Calculated properties

BaMg2Si2O7 (C2/c), -2% uniaxial strain along [100] by r2SCAN -> lowest Γ-point phonon frequency excluding acoustic modes (imaginary reported as negative) 56.93 cm⁻¹, average high-frequency dielectric constant 2.758, direction-averaged n(0) 1.661
ZnSnO3 (P4/mbm) by rigid-ion Morse (force field) -> lowest Γ-point phonon frequency excluding acoustic modes (imaginary reported as negative) -151.8 cm⁻¹
CdZn6Te7 (R3m) by MACE-MPA-0 (machine-learned potential) -> lowest Γ-point phonon frequency excluding acoustic modes (imaginary reported as negative) 19.66 cm⁻¹
rutile GeO2 (P42/mnm) by PBEsol -> lowest Γ-point phonon frequency excluding acoustic modes (imaginary reported as negative) 151.3 cm⁻¹, average high-frequency dielectric constant 4.404, direction-averaged n(0) 2.099; vs experiment: electronic permittivity 4.4 (along c), refractive index 2.016 (crystalline, 6-coordinated Ge, at 589 nm, mean over crystal directions if anisotropic)